rhombohedral SbAlP2 in R3m | DFT (r2SCAN) | computed band gap 0.00 eV
orthorhombic Fe3Mn in Cmmm | SevenNet-l3i5 (machine-learned potential) | heat of formation 0.02 eV/atom
rhombohedral Ir3RuGeSi3 in R3 | DFT (r2SCAN) | heat of formation -0.45 eV/atom
cubic AlLaO3, pressure: 9 GPa | BLYP | average volume per atom 11.0 Å3/atom [measured: AlLaO3 (Pm-3m) at ambient pressure: volume = 11.08 Å³/atom (diffraction)]
In3GaAl2Sb6 in Cm, +2.4% uniaxial strain along [100] | SevenNet-l3i5+D3(BJ) (machine-learned potential) | average volume per atom 32.0 Å3/atom
monoclinic ordered Ga1.5Al0.5O3 in Cm, -0.5% (100) biaxial strain | GLLB-SC (remark: doubtful) | harmonic average of the effective mass of holes over crystal directions 4.012 m_e
γ-AlTi in P4/mmm | DFT (r2SCAN) | electronic density of states near the Fermi level (within about 0.2 eV) 0.776 states/eV per atom | mean Fermi speed 4.157 10⁵ m/s
FeB-type LaSi in Pnma | DFT (PBEsol) | electronic density of states near the Fermi level (within about 0.2 eV) 0.894 states/eV per atom | Tm 1649 K [measured: melting point = 1893 K (polycrystal, differential thermal analysis)]
hexagonal Al2CuNaO4 in P-6m2 | DFT (PBE) | average volume per atom 10.8 Å3/atom
tetragonal NbZrSr2O6 in P4/mmm, pressure: 4 GPa | DFT (PBE) | electronic density of states near the Fermi level (within about 0.2 eV) 0.221 states/eV per atom
tetragonal Ni2Pt3Co2Pd in P4mm | DFT (PBEsol) | heat of formation -0.04 eV/atom
orthorhombic ordered PbS0.75Se0.25 in Cmmm | PBEsol0 (remark: doubtful: it includes the strain energy of another functional's geometry) | E − E(I4/mmm ordering) -2.570 meV per atom
trigonal Cd3SSeTe in P3m1 | rSCAN | electronic density of states near the Fermi level (within about 0.2 eV) 0.155 states/eV per atom
trigonal ordered PdTeSe0.5S0.5 in P3m1, P3m1 site ordering, fraction of unlike pairs = 38% | PET-OMat-S (machine-learned potential) (remark: doubtful: it includes the strain energy of another functional's geometry) | total energy minus that of the P3m1 configuration in which 50% of pairs are unlike 12.18 meV per atom
trigonal MnSnSr2O6 in P-3m1 | PBE0 (remark: not the ground state) | computed band gap 4.73 eV
rutile SnO2 in P4_2/mnm | DFT (PBE) | volumetric mass density 6.611 g/cm3 | mean distance to the closest neighbouring atom 2.092 Å | cell parameter a 4.832 Å | length of lattice vector c 3.243 Å | avg. NN distance at the Sn site (6 neighbors) 2.093 Å [measured: density = 6.99 g/cm³ (cassiterite, gem-quality mineral), a = 4.72, c = 3.16 Å (rutile type)]